DFT results

When SrAlGe [#187] is calculated with r²SCAN+SOC, the volume is 25.5 Å3/atom.
When AuIn4 [#68] is calculated with GGA-PBEsol, the volume is 24.1 Å3/atom.
When cubic GaAs is calculated with GGA-PBE, the volume is 23.7 Å3/atom. In experiments on GaAs (F-43m), the volume is 22.59 Å³/atom (diffraction).
When ScInGe2O7 [#5] is calculated with GGA-PBE, the volume is 13.2 Å3/atom.
We ran r²SCAN on YScIn2N4 [#25] and found that its volume is 12.9 Å3/atom.
When Al2AsSb [P3m1] is calculated with PET-OMat-S (machine-learned potential), the volume is 26.8 Å3/atom.
We ran MACE-MPA-0 (machine-learned potential) on monoclinic ZrO2 [P21/c] and found that its volume is 12.3 Å3/atom. In the lab, it shows a volume of 11.72 Å³/atom (diffraction).
When KPbP [#74] is calculated with PET-OMat-S (machine-learned potential), the volume is 28.9 Å3/atom.